Computed values

- cubic BaTiO3 in Pm-3m, no. 221: HSE06 theoretical band gap 2.99 eV; vs measured: band gap = 3.41 eV (thermal gap from high-temperature equilibrium conductivity (above 600 C), conductivity minimum vs PO2)
- CdZn3S3Se in Pm, no. 6, +0.5% isotropic strain within the (001) plane: PET-MAD-S 1.6 (machine-learned potential) energy relative to the unstrained cell 0.377 meV/atom, mean in-plane stress, positive in tension 0.553 GPa
- magnesium cadmium sulfide MgCd2S3 in P63mc, no. 186, +2% isotropic strain within the (10-10) plane: r²SCAN mean electron mass 0.19 m_e
- Pb3Ge3WO12 in R3, no. 146: GGA-PBEsol (remark: doubtful) mean electron mass 2.43 m_e
- lutetium iron boride LuFe2B2 in I4/mmm, no. 139: GGA-PBE volume 11.1 Å³/atom
- ordered Si0.5Ge0.5 in R-3m, no. 166, +0.5% strain applied along the [0001] axis: HSE06@PBE theoretical band gap 0.95 eV; vs measured: Si0.5Ge0.5 (alloy, amorphous): optical gap = 1.43 eV (film, hydrogenated a-Si,Ge:H, about 50 at.% Ge, magnetron sputtered, Tauc plot)
- Al3P2As in I-4m2, no. 119: PBE+D3(BJ) lowest optical phonon at the zone centre (negative if imaginary) 102.7 cm⁻¹
- LaAl2Ge2 in P-3m1, +0.75% biaxial strain in the (0001) plane: GGA-PBEsol volume 22.2 Å³/atom; vs measured: unstrained LaAl2Ge2 (P-3m1): volume = 22.43 Å³/atom (diffraction)
- SnGe2SiO8 in Pm, no. 6, -1.5% strain applied along the [010] axis: GGA-PBEsol lattice constant a 4.461 Å, lattice constant b 2.879 Å, lattice constant c 9.006 Å, density 6.031 g/cm³, mean distance to the nearest neighbour 1.861 Å, shortest distance from Si to its first shell of neighbours 1.779 Å
- indium telluride InTe, 2D sheet, ε_biax = -1% in plane: LDA ionization energy 5.65 eV
- HfZrTiN3 in Imm2: WC theoretical band gap 0.00 eV
- YNi2B2C in I4/mmm, no. 139, -1% isotropic strain within the (001) plane: GGA-PBE lattice constant a 3.509 Å, lattice constant c 10.52 Å, density 6.153 g/cm³, mean distance to the nearest neighbour 1.857 Å, shortest distance from Y to its first shell of neighbours 2.481 Å, longest distance from Y to its first shell of neighbours 2.481 Å; vs measured: unstrained YNi2B2C (I4/mmm): a = 3.526 Å (diffraction)
- ordered AlAs0.25Sb0.75 in Amm2, no. 38: GGA-PBEsol bulk modulus 57 GPa
- WSeTe, 2D sheet, uniaxial Δa/a_0 = +1%, with a the shortest lattice vector: GGA-PBEsol transverse strain in the plane -0.172 %
- CuAu-ordered Al0.5Ga0.5As: PET-OMat-S (machine-learned potential) (remark: without LO-TO splitting) top optical phonon 358 cm-1
- Ga2Pb in P-3m1, on the lattice of Al2Pb: GGA-PBEsol density of states within about 0.2 eV of the Fermi level 0.449 states/eV per atom, mean Fermi velocity 12.97 10⁵ m/s